Calculated properties

| Crystal | Symmetry | System | experimental value | Functional | Remark | Result |
|---|---|---|---|---|---|---|
| CGeS4 | I-4, #82 | antimony atom occupying a germanium lattice site, sublattice concentration 1/5 | - | PET-OMat-S (machine-learned potential) | - | substitution energy 1.21 eV |
| D022 Al3Zr | - | - | - | LDA | - | density of states within about 0.2 eV of the Fermi energy 0.331 states/eV per atom; average vF 6.049 10⁵ m/s |
| Co2NiSi6 | P-3m1 | (10-10) surface, 6.5 Å film | - | PBE | doubtful: it includes the strain energy of another functional's geometry | surface energy γ 1.90 J/m2 |
| Ge2Si | P3m1, #156 | gallium atom occupying a silicon lattice site (next to 4 Si), 8.33% Ga-doped | - | PBEsol | - | cell parameter a 3.972 angstrom; c-axis lattice parameter 19.36 angstrom; mean dopant–neighbour distance over the 4 closest atoms 2.429 angstrom; volumetric strain based on volume per atom 0.438 % |
| AlGa2Li3O6 | C2/m, #12 | - | - | revPBE | - | electron effective mass m* 0.43 mₑ |
| AlLuNiRe | F-43m, #216 | (110) slab, t_film = 4.4 Å | - | PBE+rVV10L | - | density of states within about 0.2 eV of the Fermi energy 0.941 states/eV per atom |
| ordered Sc0.8Ga0.2N | R-3m, #166 | - | - | PBE | - | calculated widest band gap in the vicinity of the Fermi level 0.407 eV; calculated HOMO-LUMO energy gap ΔEHL 0.407 eV |
| In2GaAlN4 | P3m1 | (11-20) surface, 5.1 Å film | - | PBE | - | electron affinity (EA) 4.61 eV |
| Al2As3Ga4P3 | P1, #1 | - | - | r2SCAN | - | cell parameter a 6.815 angstrom; b-axis lattice constant 6.815 angstrom; c-axis lattice parameter 6.818 angstrom |
| Bi4S2Sb2Te7 | - | 2D form | - | PBEsol | - | electron affinity (EA) 4.60 eV |
| PtS2Se2Sn | Pm, #6 | 2D form, 2 monolayers | - | PBE+D3(BJ) | doubtful | electron affinity (EA) 5.11 eV |
| AlAs2In2P | Cm, #8 | - | - | PET-MAD-S 1.6+D3(BJ) (machine-learned potential) | - | Debye temperature ΘD from the average sound velocity 290.3 K |
| ordered Si0.5Ge0.4Sn0.1 | Imm2, #44 | antimony atom occupying a germanium lattice site (next to 4 Ge), sublattice concentration 1/20 | - | PET-OMAD-S (machine-learned potential) | - | substitution energy 0.68 eV |
| wurtzite GaSb | - | (11-20) slab, t_film = 10.8 Å | GaSb (F-43m): ionisation energy = 4.76 eV | PBEsol | - | ionization potential (IP) 4.73 eV |
| MgGeTi2O6 | R3 | neutral Ge vacancy, 40-atom cell, from the pure elements | - | LDA | doubtful: it includes the strain energy of another functional's geometry | energy of formation -0.23 eV |
| AlAs2B3P2 | Cm, #8 | (010) slab, t_film = 5.1 Å | - | HSE06+D3(BJ) | doubtful: the step to a band edge, which was taken from another method's bands, may not hold here | E_vac − EF 5.48 eV |
| Ge | P-3m1 | neutral Ge vacancy, 36-atom cell, from the pure elements | Ge (Fd-3m): vacancy formation energy = 2 eV (from quenched-in acceptor attributed to vacancy, quenching) | PET-OMat-S (machine-learned potential) | - | energy of formation 2.49 eV |
| ordered Sb2Se1.5S1.5 | Pmn21, #31 | - | Sb2Se1.5S1.5 (alloy, Pnma): band gap = 1.33 eV (nanostructure, optical absorption) | PBE+D3 | - | calculated Eg (direct) 0.930 eV |
| S2Se2SnZr | P3m1, #156 | - | - | PBE+D3(BJ) | - | cell parameter a 3.714 angstrom; c-axis lattice parameter 11.77 angstrom |
| ordered Sn0.5Ge0.5N | Ima2, #46 | (010) slab, t_film = 7.7 Å | - | PET-OMAD-S (machine-learned potential) | - | surface energy γ 1.12 J/m2 |
| Fe4Ni | C2/m, #12 | (100) slab, t_film = 5.7 Å | - | MACE-MPA-0 (machine-learned potential) | - | surface energy γ 2.67 J/m2 |
| SSeW | P-3m1, #164 | - | - | PET-OMat-S (machine-learned potential) | doubtful: it includes the strain energy of another functional's geometry | heat of formation -0.65 eV per atom |
| 3R-MoS2 | - | 2D form, 2 monolayers | MoS2 (P63/mmc): electron affinity = 4 eV | r2SCAN+rVV10 | doubtful | electron affinity (EA) 4.32 eV |
| AgIn2Li | P4/mmm, #123 | - | - | PBEsol | - | density of states within about 0.4 eV of the Fermi energy 0.327 states/eV per atom; E_mix (ref. LiAg3 and LiIn3, both Pm-3m) -25.96 meV per atom |